First-principles data

orthorhombic Sn$_4$SiC$_3$ (Pmm2), under an applied pressure of 0.5 GPa by LDA → density of states within about 0.2 eV of the Fermi level 0.359 states/eV per atom
tetragonal ordered Ge$_{0.25}$Si$_{0.75}$ (P$\bar{4}$m2), -4.5% isotropic strain within the (001) plane by Tersoff (force field) → volume 20 Å³/atom
FeAlNAs (P3m1) by PBE (remark: not the ground state) → magnetic moment 0.9 μB/atom
trigonal In$_3$GaSe$_3$S (P3m1), under an applied pressure of 8 GPa by HSE06@PBE → calculated smallest direct gap 1.575 eV
triclinic CdVBiO$_6$ (P$\bar{1}$) by PBE+U → calculated band gap 0.5 eV
tetragonal Sr$_2$ZrSnO$_6$ (P4/m) by rigid-ion Morse (force field) → bulk modulus 156 GPa
orthorhombic WO$_3$ (Imma) by r²SCAN (remark: doubtful: it includes the strain energy of another functional's geometry) → formation energy -2.3 eV/atom [lab value: WO3 (monoclinic, P21/c): formation enthalpy = -842.7 kJ/mol (298 K)]
Sr2TiSnO6 (Fm-3m), +2% biaxial strain in the (001) plane by PBE → volume 13 Å³/atom
monoclinic Pt$_3$PdGeSi$_3$ (Pm), +3% isotropic strain within the (100) plane by PBEsol → density of states within about 0.2 eV of the Fermi level 0.291 states/eV per atom, energy relative to the unstrained cell 20.25 meV/atom, mean in-plane stress, positive in tension 7.336 GPa
orthorhombic W$_2$MoReSe$_8$ (Pmm2) by LDA → density of states within about 0.4 eV of the Fermi level 0.237 states/eV per atom
tetragonal Cu$_2$CN$_2$ (I4/mmm), -0.75% isotropic strain within the (100) plane by PBEsol (remark: doubtful) → static dielectric constant 16
hexagonal LaLi$_2$ (P6/mmm) by PBE → elastic Debye temperature 211.2 K
Sc2GaAlO6 (Cm), -1.5% uniaxial strain along [100] by optB88-vdW → electron effective mass 0.60 m_e
alpha-Zr (P63/mmc), +1% uniaxial strain along [0001] by PBE → volume 23 Å³/atom [lab value: unstrained Zr (P63/mmc): volume = 23.28 Å³/atom (diffraction)]
rock-salt KBr (Fm-3m) by PBE+D3 → electron effective mass 0.40 m_e [lab value: electron mass = 0.71 m_e (rock salt, polaron mass)]
rhombohedral LuSc$_3$Ga$_2$Al$_2$O$_{12}$ (R3), +2.4% strain along [0001], no Poisson relaxation by PBEsol (remark: doubtful: it includes the strain energy of another functional's geometry) → energy relative to the unstrained cell 12.57 meV/atom